Compound, Symmetry, measured, Theory, Remark, Top optical phonon [cm⁻¹]
wurtzite MnTe, P63mc, "MnTe (F-43m): highest zone-centre phonon = 190 cm⁻¹ (film, 17 K, Raman scattering)", LDA, not the ground state; without LO-TO splitting, 196